First-principles data

formula, space group, system, observed, method, remark, result
FeP₂S₆V, "C2, No. 5", external pressure of 4 GPa, -, DFT (PBEsol), -, maximum atom-resolved spin moment 2.854 Bohr magnetons
O3-type sodium chromite, -, uniaxially strained by -3% along [11̄00], -, DFT (r2SCAN), not the ground state, maximum atom-resolved spin moment 2.878 Bohr magnetons
LaO₂SV, "P4/mmm, No. 123", -, -, DFT (PBE), not the ground state; doubtful, maximum atom-resolved spin moment 1.298 Bohr magnetons
MnO₂ (manganese dioxide), "I4₁/amd, No. 141", -, MnO2 (P42/mnm): ordered moment = 2.34 μB (for Mn), DFT (PBEsol), not the ground state, maximum atom-resolved spin moment 2.699 Bohr magnetons; relative energy E_rel (reference: Fd3̄m structure) 33.10 meV per atom
S₆SnSr₂V, "P3̄m1, No. 164", -, -, LAK, -, maximum atom-resolved spin moment 1.086 Bohr magnetons
BaMn₂O₇Y₂, "I4/mmm, No. 139", -, -, DFT (r2SCAN), -, maximum atom-resolved spin moment 3.780 Bohr magnetons
FeO (ferrous oxide), "I4̄m2, No. 119", -, "FeO (Fm-3m): ordered moment = 4.03 μB (for Fe, for the composition Fe₀.₉₉O, at 8 K, by neutron diffraction, on a powder)", hybrid DFT (HSE06), -, maximum atom-resolved spin moment 3.044 Bohr magnetons
MnSn₄Ti, "P6₂22, No. 180", -, -, DFT (PBE), -, maximum atom-resolved spin moment 2.930 Bohr magnetons
Cu₂KO₄Y, "Amm2, No. 38", -, -, DFT (LDA), doubtful, maximum atom-resolved spin moment 0.445 Bohr magnetons
FeTaO4, Cmmm, -, "FeTaO4 (P42/mnm): ordered moment = 2.96 μB (for Fe, 77 K)", LAK, not the ground state, maximum atom-resolved spin moment 4.195 Bohr magnetons
TiIn3O6, R3, -, -, HSE03, -, maximum atom-resolved spin moment 0.428 Bohr magnetons
CeNiO₄Sr, "I4mm, No. 107", -, -, rVV10, -, maximum atom-resolved spin moment 0.592 Bohr magnetons